{"formula": "tetragonal Ag2GaO4", "sg": "No. 88", "xc": "DFT-HSE06", "volume [Å^3/atom]": 11.7}
{"formula": "tetragonal Mg2SnSe4", "sg": "No. 121", "xc": "DFT-HSE06", "theoretical minimum direct energy gap [eV]": 2.743, "hole effective mass (harmonic mean over directions) [mₑ]": 0.610, "Voigt–Reuss–Hill shear modulus [GPa]": 12.47, "modulus of elasticity (Hill average) [GPa]": 32.21, "elastic stiffness constant C11 [GPa]": 35.30, "elastic stiffness constant C12 [GPa]": 16.10}
{"formula": "cubic K6OSI2", "sg": "No. 225", "xc": "SCAN+rVV10", "volume [Å^3/atom]": 34.5}
{"formula": "tetragonal Ir2InGe", "sg": "No. 123", "xc": "DFT-HSE06", "min. optical phonon freq. at Γ (imag. as negative) [cm-1]": 31.97}
{"formula": "orthorhombic nickel germanide", "xc": "MACE-MPA-0 (machine-learned potential)", "volume [Å^3/atom]": 13.7, "measured": "volume = 13.40 Å³/atom (diffraction)"}
{"formula": "ZrSiC2", "sg": "P63mc", "xc": "DFT-r2SCAN", "ΔHf [eV per atom]": -0.14}
{"formula": "rhombohedral In3Al4P6As", "sg": "No. 160", "xc": "DFT (LDA)", "theoretical minimum direct energy gap [eV]": 1.210}
{"formula": "SnSiO4", "sg": "C2221", "xc": "DFT-PBEsol", "low-frequency dielectric constant": 5.5}
{"formula": "cubic MgHfIrAl", "sg": "No. 216", "xc": "DFT-HSE06", "B0 [GPa]": 145}
{"formula": "trigonal RbLiCdO2", "sg": "No. 156", "xc": "MVS", "hole effective mass (harmonic mean over directions) [mₑ]": 1.185}
{"formula": "rhombohedral zinc silicon nitride (ZnSiN2)", "sg": "No. 160", "case": "at p = 5 GPa", "xc": "DFT-r2SCAN", "theoretical VBM–CBM gap [eV]": 1.26}
{"formula": "PdNiB2", "sg": "Pmn21", "xc": "DFT-r2SCAN", "dimensionless electron–phonon coupling λel-ph": 0.533, "electronic mean free path ℓ at room temperature [nm]": 4.395}